Computed values

Calculations on monoclinic Sr<sub>2</sub>MnSn<sub>2</sub>O<sub>8</sub> in C2/m with r²SCAN+U yield a net magnetic moment of 0.00 μB/atom. Calculations on monoclinic BiIn<sub>31</sub>Se<sub>32</sub>S<sub>16</sub> in Cm with HSEsol yield a formation energy of -0.59 eV/atom. With evGW0, we obtain for cubic Sr<sub>6</sub>SnO<sub>8</sub> in Fm-3m a calculated band gap of 4.88 eV. With DFT (r2SCAN), we obtain for monoclinic RbZnCl<sub>3</sub> in P2<sub>1</sub> a formation energy of -1.77 eV/atom. With DFT (r2SCAN), we obtain for the (101) surface of UCoGe in Pnma an adsorption energy of whole H2O in r2SCAN of -0.81 eV. Calculations on orthorhombic YFe<sub>2</sub>SiC in Cmcm with r²SCAN+rVV10 yield a bulk modulus of 146 GPa. Calculations on monoclinic ScMo<sub>2</sub>O<sub>6</sub> in P2<sub>1</sub>/c with hybrid DFT (HSE06) yield a static dielectric constant of 28.1. With RPBE, we obtain for a (112)-oriented surface of orthorhombic Ca<sub>3</sub>Pd<sub>4</sub>As<sub>4</sub> in Pmmm (remark: on (112)) a barrier to splitting gaseous O2 in RPBE of 0.00 eV. Calculations on Sc3Ir2In3 in P-62m with DFT (r2SCAN) yield an elongation of the equilibrium shape of 1, a flatness of the equilibrium shape of 1.05, a share of the equilibrium shape on its main form of face of 54 %, a mean surface energy of the equilibrium shape of 1.28 J/m², a formation energy of a 5 nm particle of -0.555 eV per atom and a sphericity of the equilibrium shape of 0.95. Calculations on a (110)-oriented surface of orthorhombic CsI<sub>7</sub> in Cmcm with the study of adsorption in HSE06 (starting from r²SCAN+rVV10's structures) yield an adsorption energy of CO by HSE06 of -0.01 eV. With r²SCAN+rVV10, we obtain for cubic Cs<sub>2</sub>NaYCl<sub>6</sub> in Fm-3m a volume of 30.0 Å³/atom. Experiment gives it a volume of 30.97 Å³/atom (diffraction). Calculations on interstitial He in WCo7 in P-6m2 with DFT (r2SCAN) yield a binding energy of one added He atom of -4.50 eV, a volume that one added He atom takes up of 8.5 Å³ and a change of the cell's net moment with one He atom added of 1.85 μB. With HSE06, on the structure from r²SCAN+U, of the electrons alone, at long wavelengths, we obtain for MgMnO<sub>3</sub> ilmenite a refractive index of 2.229 and a birefringence of 0.328. Calculations on Zr5CN4 in R-3m with DFT (r2SCAN) yield a shear modulus of 163 GPa and a Young's modulus of 404 GPa. Calculations on orthorhombic CsNa<sub>5</sub>As<sub>2</sub> in Immm with r²SCAN+rVV10 yield a volume of 32.5 Å³/atom. With DFT (r2SCAN), we obtain for Ba4Zr3TiO12 in Im-3m a volume of 14.3 Å³/atom.